DFT results

PBEsol predicts that indium(III) arsenate (InAsO4) (space group P3_121) (ε_biax = +2.4% in the (0001) plane, all other strains zero) has a strain energy of 0.719 meV/atom and an average in-plane stress (tensile positive) of 0.890 GPa.

PET-OMat-S (machine-learned potential) predicts that diindium pentatelluride (In2Te5) (space group I4/m) has a volume per atom of 36.9 A^3/atom. Experimentally, In2Te5 (C2/c) has a volume of 35.19 Å³/atom (diffraction).

PBEsol predicts that Sr3ZrTi2O9 (space group P4/mmm) (+2% biaxial strain in the (110) plane) has a me* of 0.62 m_e.

PBE gives ordered Sc0.5Al0.5N (space group Pmmn) (remark: doubtful) a one-third of the trace of the high-frequency dielectric tensor of 8.044 and an orientationally averaged refractive index in the long-wavelength limit of 2.836.